DFT results

- Y2Se3, sheet: HSE06@PBE computed band gap 3.01 eV
- monoclinic CsLiMn<sub>3</sub>O<sub>6</sub> (C2, #5): GGA-PBEsol magnetic moment 0.27 μB/atom
- tetragonal Pb<sub>2</sub>HfSnO<sub>6</sub> (I4/m, #87): GGA-PBEsol lattice constant a 5.728 Å, lattice constant c 8.255 Å, density 9.902 g/cm³, mean distance to the nearest neighbour 2.176 Å, shortest distance from Pb to its first shell of neighbours 2.632 Å, longest distance from Pb to its first shell of neighbours 3.178 Å
- ordered GaTe<sub>0.5</sub>Se<sub>0.25</sub>S<sub>0.25</sub>, free-standing 2D crystal: DFT-LDA (remark: doubtful) ionization potential 5.12 eV
- monoclinic B<sub>2</sub>NAs (Pm, #6): r²SCAN+D4 density of states within about 0.4 eV of the Fermi level 0.111 states/eV per atom
- Al4Se3Te3 (P2/m), +1% biaxial strain in the (001) plane, other dimensions held: PBE+D3(BJ) mean distance to the nearest neighbour 2.584 Å, shortest distance from Se to its first shell of neighbours 2.457 Å, longest distance from Se to its first shell of neighbours 2.853 Å
- rhombohedral WNbCSi (R3m, #160), +2.4% biaxial strain in the (0001) plane: r²SCAN computed band gap 0.00 eV
- monoclinic ScTaO<sub>4</sub> (scandium orthotantalate) (P2<sub>1</sub>, #4), +3% biaxial strain in the (100) plane: HSE computed smallest direct gap 4.703 eV
- trigonal Cr<sub>3</sub>Hf<sub>3</sub>C<sub>4</sub> (P-3m1, #164), at 5 GPa: GGA-PBEsol lattice constant a 3.104 Å, lattice constant c 14.40 Å, density 10.22 g/cm³, mean distance to the nearest neighbour 2.084 Å, mean distance from the Hf site to its first shell of neighbours 2.215 Å
- monoclinic VPtTe<sub>4</sub> (P2/m, #10): TPSS magnetic moment 0.28 μB/atom
- hexagonal TiNbAlC (P-6m2, #187): optB88-vdW volume 14.3 Å³/atom
- trigonal TiSiC<sub>2</sub> (P3m1, #156): LAK computed band gap 1.59 eV
- tetragonal Sr<sub>2</sub>HfSnO<sub>6</sub> (I4/m, #87), +1% uniaxial strain along [110]: DFT-LDA lattice constant c 8.138 Å, density 7.238 g/cm³, mean distance to the nearest neighbour 2.144 Å, shortest distance from O to its first shell of neighbours 2.032 Å, longest distance from O to its first shell of neighbours 2.060 Å, mean transverse strain -0.204 %
- Sr2HfTiO6 (P4/mmm), +1.5% uniaxial strain along [110]: GGA-PBEsol mean transverse strain -0.292 %
- tetragonal Cs<sub>2</sub>NaAuCl<sub>6</sub> (I4/mmm, #139), at 6 GPa: GGA-PBE computed smallest direct gap 0.587 eV
- monoclinic Bi<sub>2</sub>SbNi<sub>3</sub>O<sub>9</sub> (C2/m, #12): r²SCAN largest spin moment on one atom 1.560 μB
- α-ZrNCl (Pmmn): vdW-DF2 volume 21.0 Å³/atom [measured: ZrNCl (R-3m): volume = 17.29 Å³/atom (diffraction)]
- orthorhombic GaAl<sub>2</sub>BN<sub>4</sub> (Pmm2, #25), at 2 GPa: rev-vdW-DF2 volume 12.7 Å³/atom
- monoclinic ordered Sn<sub>0.125</sub>Ge<sub>0.875</sub> (Cm, #8), -2% biaxial strain in the (001) plane: GFN1-xTB (tight binding) volume 24.7 Å³/atom
- Zr2SiGe (Pmn21), -2% biaxial strain in the (001) plane: GGA-PBEsol longest distance from Zr to its first shell of neighbours 2.960 Å, strain normal to the (001) plane 1.092 %
- rhombohedral ordered In<sub>0.5</sub>Ga<sub>1.5</sub>O<sub>3</sub> (R3, #146), -0.75% uniaxial strain along [0001]: PET-OMAD-S (machine-learned potential) volume 10.4 Å³/atom
- tetragonal Fe<sub>8</sub>Co<sub>7</sub>Ni (P4/mmm, #123), +1% biaxial strain in the (001) plane: GGA-PBE volume 11.6 Å³/atom
- monoclinic ordered Hf<sub>0.25</sub>Ti<sub>0.75</sub>O<sub>2</sub> (P2/c, #13), P2/c order with 50% unlike pairs: GGA-PBEsol formation energy -3.25 eV/atom
- orthorhombic PdVSi<sub>2</sub> (Pmc2<sub>1</sub>, #26): PET-OMat-S (machine-learned potential) bulk modulus 149 GPa
- cubic S (elemental sulfur) (Pm-3m, #221): DFT-LDA (remark: doubtful) mean Fermi velocity 15.07 10⁵ m/s, shear modulus (Hill average) 19.43 GPa, Young's modulus (Hill average) 54.83 GPa, elastic constant C11 156.7 GPa, elastic constant C12 74.81 GPa, Poisson's ratio (Hill average) 0.410 [measured: S (Fddd): Young's modulus = 19.5 GPa; S (amorphous, glassy): Poisson's ratio = 0.379 (273 K); S (orthorhombic, Fddd): shear modulus = 5.3 GPa (single crystal, 298 K, isotropic average)]
- MnFePtNi (Pmmm): DFT-LDA formation energy -0.09 eV/atom
- monoclinic Li<sub>5</sub>NbO<sub>5</sub> (C2/m, #12): GGA-PBEsol (remark: doubtful) hole mass (harmonic mean over directions) 1.751 m_e
- orthorhombic TiO<sub>2</sub> (titanium(IV) oxide) (Pnma, #62): GGA-PBEsol volume 16.5 Å³/atom [measured: TiO2 (P42/mnm): volume = 10.41 Å³/atom (diffraction)]
- B2 cobalt monoaluminide: r²SCAN (remark: without LO-TO splitting) highest zone-center phonon 351 cm-1
- orthorhombic ordered Ga<sub>0.4</sub>Al<sub>0.6</sub>P<sub>0.4</sub>As<sub>0.6</sub> (Imm2, #44): GGA-PBE (remark: doubtful) electron effective mass 0.38 m_e
- tetragonal CaCdF<sub>4</sub> (P4/mmm, #123), on the lattice of CaMgF4: GGA-PBE mean distance to the nearest neighbour 2.276 Å, mean distance from the Cd site to its 8 nearest neighbours 2.285 Å
- tetragonal ordered In<sub>0.5</sub>Ga<sub>0.5</sub>N (P-4m2, #115): PBE+D3 volume 13.7 Å³/atom